CaMn2Bi2 in P-3m1, No. 164, neutral vacancy on the manganese sublattice (VMn), supercell size: 30 atoms by r²SCANh => computed widest gap near the Fermi level 0.308 eV, computed gap between filled and empty levels 0.000 eV, net spin moment of the cell 5 μB, largest spin moment on one atom 4.395 μB
Sr2OBr2 in Ibam, No. 72, phosphorus-for-oxygen substitution (PO), 1 of 6 replaced by HSE06 (remark: doubtful) => computed widest gap near the Fermi level 1.505 eV
MgC2 (magnesium acetylide) in P42/mnm, No. 136, gold-for-magnesium substitution (AuMg), 1 of 16 replaced by DD-RSH-CAM => computed widest gap near the Fermi level 2.770 eV, computed gap between filled and empty levels 2.770 eV, net spin moment of the cell 1 μB, largest spin moment on one atom 0.488 μB
AgNCO in P21/m, No. 11, germanium-for-carbon substitution (GeC), Ge doping level: 6.25% by HSE06+D3(BJ) (remark: doubtful: the cell isn't fully relaxed) => computed widest gap near the Fermi level 3.660 eV, computed gap between filled and empty levels 3.660 eV
ordered In0.75Ga0.25P in I-42m, No. 121, neutral indium interstitial (In_i), supercell size: 32 atoms by HSE06 => computed widest gap near the Fermi level 0.933 eV, computed gap between filled and empty levels 0.000 eV; vs experiment: In0.75Ga0.25P (P63mc): band gap = 1.6 eV (nanostructure, 10 K, photoluminescence assigned to band-to-band emission)
KSrBr3 in R-3, No. 148, selenium-for-bromine substitution (SeBr), Se doping level: 16.7% by HSE06 => computed widest gap near the Fermi level 2.841 eV, computed gap between filled and empty levels 1.861 eV, net spin moment of the cell 1 μB
zinc aluminate spinel in Fd-3m, No. 227, selenium-for-oxygen substitution (SeO), 1 of 16 replaced by HISS => computed widest gap near the Fermi level 4.711 eV, computed gap between filled and empty levels 4.711 eV
cubic zirconium vanadate in Pa-3, No. 205 by LDA => computed widest gap near the Fermi level 2.509 eV, computed gap between filled and empty levels 2.509 eV; vs experiment: optical gap = 2.05 eV (ceramic, 298 K, UV-vis absorption)
Cs4AuHCl2 in P2/m, No. 10 by HISS => computed widest gap near the Fermi level 3.615 eV, computed gap between filled and empty levels 3.615 eV
GaAl5N4P2 in P3m1 by r²SCAN0 => computed widest gap near the Fermi level 0.903 eV, computed gap between filled and empty levels 0.903 eV
HfSn4SSe9, sheet by HISS => computed widest gap near the Fermi level 1.288 eV, computed gap between filled and empty levels 1.288 eV
K2WO3S in P-1, Ta substituting for W, 1 in 4 by HSE06 => computed widest gap near the Fermi level 2.632 eV, computed gap between filled and empty levels 1.879 eV, net spin moment of the cell 1 μB, largest spin moment on one atom 0.444 μB